Calculated properties

r²SCAN gives VCr2SiB5 in Pmm2 a volume of 9 Å³ per atom. r²SCAN predicts that Ge31Si in R-3m has a formation energy of 0.0 eV per atom. r²SCAN gives Zr3Be4Se in P-6m2 a formation energy of -0.6 eV per atom. r²SCAN predicts that HfAl2 in Fd-3m has a formation energy of -0.5 eV per atom. r²SCAN gives Ca2CuNiN2 in P42/mnm a magnetic moment of 0.2 μB per atom. r2SCAN+rVV10 predicts that AgCuZnGaSe4 in I-4 has a density of 5.69 g/cm³, an energy above competing phases of 43 meV/atom, a cohesive energy of 3.33 eV/atom and a states at Fermi level of 0.62 per eV per atom. Measurements on Be3N2 (Ia-3) find a band gap of 3.8 eV (film, ellipsometry). HSE06 gives hexagonal triberyllium dinitride a computed band gap of 4.7 eV. HSE06 predicts that lanthanum(III) selenite in P-1 has a computed least direct gap of 5.10 eV. r²SCAN gives Na2S3 in Cmcm an electronic permittivity by r2SCAN of 4.28. r²SCAN predicts that WOs2Al3Ge2 in P4/mmm has a computed band gap of 0.0 eV. r2SCAN+rVV10 gives NiW2Se4Cl2 in P-3m1 (temperature: 300) (remark: without scattering by spins) a lattice thermal conductivity in r2SCAN with dispersion forces at 300 K in the best direction of 41.6 W/(m K), a mean lattice thermal conductivity with one isotope of each element at 300 K by the Boltzmann equation in r2SCAN of 29.81 W/(m K), a lattice thermal conductivity along a at 300 K by the Boltzmann equation in r2SCAN of 41.57 W/(m K), a lattice thermal conductivity along b at 300 K by the Boltzmann equation in r2SCAN of 41.57 W/(m K) and a lattice thermal conductivity along c at 300 K by the Boltzmann equation in r2SCAN of 0.70 W/(m K). HSE06 gives double perovskite strontium aluminum niobate a volume of 12 Å³ per atom. r2SCAN+U gives VSbO3 in Pnma a lowest optical vibration at Γ of 91 cm⁻¹. r²SCAN gives Zn8(NH2)8ClF7 in P1 (remark: without LO-TO splitting) a highest zone-center phonon of 3537 cm⁻¹. Experimentally, TeSeO4 (Cc) has a density of 4.927 g/cm³ (X-ray diffraction). HSE06 predicts that TeSeO4 in Pnma has a computed least direct gap of 4.54 eV, a computed band gap with spin-orbit coupling of 4.41 eV, a density of 4.52 g/cm³ and an energy above competing phases of 13 meV/atom. r2SCAN, with independent particles gives TiMo3N4 in Fmm2 a film's extinction coefficient k at 365 nm of 2.43 and a film's refractive index n at 365 nm of 4.01. r²SCAN predicts that barium digermanate in Cmce has a free path beyond which half of the heat is carried at 300 K by the Boltzmann equation in r2SCAN of 35.7 nm and a share of the heat-carrying phonons' scattering that is by four-phonon collisions at 300 K by the Boltzmann equation in r2SCAN of 5.0 %. r²SCAN predicts that Ba5Bi6O18 in P1 has a contrast of the reflectance between polarisations at 633 nm of 7 points, a mean ε2 of the transitions between bands from 800 to 2500 nm of 4.8, a mean absorption of a small sphere in water from 700 to 1350 nm of 16.5 μm² per μm³ and a mean absorption of a small sphere in water from 400 to 700 nm of 8.6 μm² per μm³. Ziman's formula (on r2SCAN's electron-phonon coupling, with PBEsol's spin-orbit correction) gives Pt4AsTe2 in R3m (spin-orbit: if heavy) a rise of the phonon-limited resistivity with temperature at 300 K in r2SCAN, with any correction for spin-orbit coupling of 0.345 % per K. HSE06 predicts that LaAc3Al4O12 in P4/mmm has a volume of 11 Å³ per atom. isotropic Eliashberg theory in r2SCAN gives Zr6N5 in I4/mmm a superconducting temperature by isotropic Eliashberg theory of 20.7 K. Boltzmann equation in PET-MAD, on a structure that the potential relaxed and DFT didn't gives Sr2PbW3Si3N12 in P6_3 (temperature: 300) a free path beyond which half of the heat is carried at 300 K by the Boltzmann equation in a learned potential of 4.4 nm, a lattice thermal conductivity along a at 300 K by the Boltzmann equation in a learned potential of 0.94 W/(m K), a lattice thermal conductivity along b at 300 K by the Boltzmann equation in a learned potential of 0.94 W/(m K) and a lattice thermal conductivity along c at 300 K by the Boltzmann equation in a learned potential of 1.72 W/(m K). HSE06 with independent particles gives double perovskite Sr2AlTaO6 in Fm-3m (wavelength: 589) an absorption coefficient at 589 nm on HSE06's bands of 0 per μm, an electronic permittivity by independent particles on HSE06's bands of 3.79 and a Abbe number on HSE06's bands of 41.6. HSEsol predicts that BiZrNbO6 in Pna2_1 has a computed band gap of 4.3 eV. r²SCAN gives tetragonal yttrium disilicide a formation energy of -0.6 eV per atom. r2SCAN+rVV10 gives the (30-1) surface plane of HfGe4S6 in P-1 a surface energy of 0.2 J/m². r2SCAN+rVV10 gives the (110) surface plane of SiTeS in I2_12_12_1 an ionization energy of 5.2 eV. r²SCAN gives MgCrIrS4 in Imma a formation energy of -1.0 eV per atom. r2SCAN+rVV10 predicts that Hg2Zn5Se5 in Pm has a volume of 24 Å³ per atom. r2SCAN+rVV10 predicts that Cd2InSbTe2 in Pmn2_1 has a bulk modulus of 43 GPa. r2SCAN+rVV10 predicts that Cs6Cd6Te11 in P1 has a density of 5.13 g/cm³, an energy above competing phases of 24 meV/atom and a cohesive energy of 2.61 eV/atom. HSE06+D3 predicts that SiSF8 in R3m has a magnetic moment of 0.0 μB per atom.